Formula & Space group & Case & Theory & Result & observed \\
\hline
Co3RhSi2 & R-3m & - & r²SCAN & formation energy -0.38 eV/atom & - \\
NiTi$_{7}$N$_{8}$ & Fm$\bar{3}$m & - & r²SCAN & ρ 5.56 g/cm³; ΔE vs. competing phases 76 meV atom⁻¹; atomisation energy per atom 6.40 eV/atom; N(E$_{F}$) 0.48 per eV per atom & - \\
MoGe & Cmcm & no spin & r2SCAN+rVV10 & formation energy -0.16 eV/atom & - \\
GeAs$_{2}$Se$_{5}$ & P2$_{1}$/c & - & r2SCAN+rVV10 & net magnetization 0.00 μB per atom & - \\
Cu$_{2}$O(SO$_{4}$) & C2/c & - & r2SCAN+U & maximum altermagnetic spin splitting 0.36 eV; average altermagnetic spin splitting 0.067 eV; stabilization energy of the best altermagnetic state over the best non-altermagnetic state 4.9 meV per magnetic atom & - \\
Cr$_{2}$Se$_{2}$S & Pbcn & couplings: orders-hse06, transition: Curie, tesla: 5 & HSE06 fit to orders, Monte Carlo & Curie temperature from HSE06 energy mapping 355 K & - \\
Cu4CrSe5 & P-3m1 & - & r2SCAN+rVV10 & ρ 5.84 g/cm³; ΔE vs. competing phases 58 meV atom⁻¹; atomisation energy per atom 3.69 eV/atom; N(E$_{F}$) 0.59 per eV per atom & - \\
Ti$_{2}$Ni$_{3}$As$_{4}$ & P2$_{1}$/m & - & r2SCAN+rVV10 & atomic volume 14.7 A^3/atom & - \\
perovskite CaMnO$_{3}$ & Pnma & - & r2SCAN+U & atomic volume 10.3 A^3/atom & - \\
CoSnF$_{4}$ & P2$_{1}$ & - & r2SCAN+U+rVV10 & net magnetization 0.00 μB per atom & - \\
TiO2 & P3121 & - & DD-r2SCANH & calculated bandgap energy 6.68 eV & TiO2 (anatase, I41/amd): band gap 3.2 eV \\
SrYSnSb3 & R-3m & - & r²SCAN & atomic volume 32.5 A^3/atom & - \\
Tc$_{2}$Al & I4/mmm & (110) surface & r²SCAN & surface energy per unit area 2.59 J m⁻² & - \\
La$_{2}$Zr$_{2}$O$_{7}$ pyrochlore & - & - & r²SCAN & formation energy -3.80 eV/atom & formation enthalpy -4102 kJ/mol (powder, 298 K, high-temperature oxide melt drop solution calorimetry) \\
AgCu$_{2}$SbS$_{4}$ & I$\bar{4}$2m & - & HSE06 & calculated minimum direct energy gap 0.71 eV & - \\
La$_{4}$O$_{5}$ & P$\bar{3}$m1 & - & r²SCAN & formation energy -3.38 eV/atom & - \\